Q: What does revTPSS give for NbOsSb (F-43m)?
A: The computed lowest direct band-gap energy E_dir is 1.571 eV.

Task: estimate the HSEsol result for trigonal AlBN2 (P3m1, no. 156).
Answer: computed lowest direct band-gap energy E_dir 6.545 eV

Q: What does HSE give for Zn2Ga2Sn2Sb5P (C2) (remark: doubtful)?
A: The computed lowest direct band-gap energy E_dir is 0.333 eV.

Q: What does HSE give for rhombohedral Zn3Mg2STe4 (R3m, no. 160)?
A: The computed lowest direct band-gap energy E_dir is 2.128 eV.

Q: What does r²SCAN give for BeMg3O4 (I-42m)?
A: The computed lowest direct band-gap energy E_dir is 4.768 eV.

Q: What does GW (G₀W₀@PBEsol) give for tetragonal SiBr4 (silicon tetrabromide) (I-42m, no. 121)?
A: The computed lowest direct band-gap energy E_dir is 7.348 eV.

Q: What does HSE give for AlN (aluminum nitride)?
A: The computed lowest direct band-gap energy E_dir is 5.614 eV.
Experimentally, it has a band gap of 6.1 eV (wurtzite, single crystal, 1.7 K, optical reflectance plus estimated exciton binding energy).

Task: estimate the vdW-DF-cx result for Ba4SbTe2I (I4/mmm) (on the lattice of Ba4SbTe2Br).
Answer: computed lowest direct band-gap energy E_dir 0.875 eV

Q: What does HSE03 give for tetragonal Be2CdS3 (I-4m2, no. 119)?
A: The computed lowest direct band-gap energy E_dir is 3.597 eV.

Task: estimate the r²SCAN result for monoclinic InCsSe2 (C2/c, no. 15).
Answer: computed lowest direct band-gap energy E_dir 2.543 eV

Q: What does r²SCAN give for Cu2In2S3Te (C2) (+1.2% shear strain between [100] and [010])?
A: The computed lowest direct band-gap energy E_dir is 0.333 eV.

Task: estimate the GW (G₀W₀@HSE06) result for monoclinic In2CdCu2Se3S2 (Cm, no. 8).
Answer: computed lowest direct band-gap energy E_dir 0.773 eV

Q: What does HSE give for trigonal IrPbRbH6 (P3m1, no. 156) (using the CsPbIrH6 cell parameters)?
A: The computed lowest direct band-gap energy E_dir is 3.054 eV.

Q: What does HSEsol give for trigonal GeSi2 (P3m1, no. 156)?
A: The computed lowest direct band-gap energy E_dir is 1.897 eV.

Q: What does HSE give for cubic BaCuF3 (Pm-3m, no. 221)?
A: The computed lowest direct band-gap energy E_dir is 3.073 eV.

Task: estimate the DFT-LDA result for monoclinic ZnCdMgO3 (P21/m, no. 11).
Answer: computed lowest direct band-gap energy E_dir 1.155 eV